First-principles data

| crystal | symmetry | system | theory | result | measured |
|---|---|---|---|---|---|
| Ti6IrBi | Pm-3, cubic | - | PET-OMat-S (machine-learned potential) | polycrystalline longitudinal sound velocity 4.840 km s⁻¹; S-wave velocity of the polycrystalline material 2.363 km s⁻¹; Debye temperature from elastic constants 306.7 K | - |
| tungsten sulfide W<sub>2</sub>S | C2/m, no. 12 | constrained to the W<sub>2</sub>Se lattice | r2SCAN | density of states within about 0.4 eV of the Fermi energy 0.542 states/eV per atom | - |
| WMoIr2Co4 | Amm2 | - | PBEsol | polycrystalline longitudinal sound velocity 5.929 km s⁻¹; S-wave velocity of the polycrystalline material 3.262 km s⁻¹; Debye temperature from elastic constants 468.4 K | - |
| hafnium zirconium tantalum nitride Hf<sub>3</sub>Zr<sub>2</sub>TaN<sub>6</sub> | P3m1, no. 156 | - | HISS | calculated energy band gap 0.00 eV | - |
| scandium indium sulfide ScInS<sub>2</sub> | R-3m, no. 166 | - | r2SCAN | cell length a 3.757 Å; cell parameter along the c axis 22.30 Å; calculated density 4.091 g/cm3; average nearest-neighbour interatomic distance 2.738 Å | - |
| lanthanum platinum selenide La<sub>4</sub>PtSe<sub>3</sub> | Cmmm, no. 65 | -1% axial strain in the [010] direction | v2-sregTM | density of states within about 0.2 eV of the Fermi energy 0.708 states/eV per atom | - |
| rhombohedral BFO | - | +3.6% [1-100]/[11-20] shear strain | PBEsol | magnetization M 0.00 Bohr magnetons per atom | BiFeO3 (perovskite): saturation moment per atom = 0.01 μB (in a saturating field, 5 K, weak ferromagnetism of canted antiferromagnet, epitaxial film, SQUID magnetometry) |
| orthorhombic beryllium silicon nitride | - | - | PET-OMAD-S (machine-learned potential) | volume per atom 8.3 Å^3/atom | volume = 8.36 Å³/atom (diffraction) |
| CdHgZn3Se5 | Imm2 | - | r2SCAN | volume per atom 25.2 Å^3/atom | - |
| Hg2MgSTe2 | I-4m2 | +1% biaxial strain in the (110) plane, other dimensions held | HSE06 | average nearest-neighbour interatomic distance 2.719 Å; smallest first-neighbour distance of sulfur 2.643 Å; longest S–X distance (X = first-shell neighbor) 2.643 Å | - |
| LuSbO<sub>3</sub> | R3m, no. 160 | - | PBEsol+D3(BJ) | S-wave velocity of the polycrystalline material 2.043 km s⁻¹; Debye temperature from elastic constants 270.6 K | - |
| stannite copper cadmium germanium selenide | I-42m, no. 121 | ε<sub>biax</sub> = -1% in the (001) plane | PBEsol+D3(BJ) | strain energy 1.035 meV atom⁻¹; average in-plane normal stress (+ tensile, − compressive) -0.693 GPa | - |